Computed values

With r²SCAN+rVV10, we obtain for As2Se3 in C2/m a compression modulus of 28 GPa. In experiments on As2Se3 (amorphous), the bulk modulus is 14.37 GPa (298 K, adiabatic).
Calculations on Cu2ScTe3 in C2/m with r²SCAN+rVV10 yield a compression modulus of 44 GPa.
With r²SCAN+rVV10, we obtain for HgIn₄P₄S in Cm a compression modulus of 67 GPa.
With r²SCAN+U, we obtain for orthorhombic perovskite lanthanum orthochromite a compression modulus of 185 GPa. In the lab, it shows a bulk modulus of 188 GPa (high-pressure neutron powder diffraction at room temperature).
Calculations on skutterudite Rh₂Ge₃Se₃ with r²SCAN yield a compression modulus of 110 GPa.
With PBEsol, we obtain for Y2Ni4AlSi3 in P-4m2 a compression modulus of 146 GPa.
Calculations on Zr₆ON₅ in C2/m with r²SCAN yield a compression modulus of 248 GPa.
Calculations on ZrNi₂Al₅ in I4/mmm with r²SCAN+rVV10 yield a compression modulus of 133 GPa.
With r²SCAN, we obtain for KNa2AgO2 in Pnnm a compression modulus of 37 GPa.
With r²SCAN, we obtain for BeO in F-43m a compression modulus of 225 GPa. In experiments on BeO (P63mc), the bulk modulus is 224 GPa (room temperature or extrapolated to static limit).
With r²SCAN, we obtain for olivine-type dicalcium germanate a compression modulus of 92 GPa.
With r²SCAN+rVV10, we obtain for Sc₄GeTe₃ in Pm3̄m a compression modulus of 74 GPa.
Calculations on MgPt3O6 in Cmmm with r²SCAN+U yield a compression modulus of 212 GPa.
With r²SCAN+rVV10, we obtain for barium selenate (BaSeO₄) in Pnma a compression modulus of 56 GPa.
With r²SCAN, we obtain for Mn₂Co₃Al in P3̄m1 a compression modulus of 201 GPa.
Calculations on Cd4Te3S in Pmm2 with r²SCAN+rVV10 yield a compression modulus of 46 GPa.
Calculations on Y₃In₄ in R3̄ with r²SCAN yield a compression modulus of 61 GPa.
Calculations on SrPdAs in P6₃/mmc with r²SCAN yield a compression modulus of 71 GPa.
With r²SCAN, we obtain for Zr₃Rh in I4̄2m (non-spin-polarized) a compression modulus of 121 GPa.
With r²SCAN, we obtain for Mg₈Ru in I4/mmm a compression modulus of 48 GPa.
Calculations on LuMnGe2 in Cmmm with r²SCAN yield a compression modulus of 81 GPa.
With r²SCAN+rVV10, we obtain for ZnHPO₄·H₂O in P1̄ a compression modulus of 57 GPa.
With r²SCAN+rVV10, we obtain for C14 MoBe2 in P63/mmc a compression modulus of 208 GPa.
Calculations on BaZnOTe in P3m1 with r²SCAN yield a compression modulus of 47 GPa.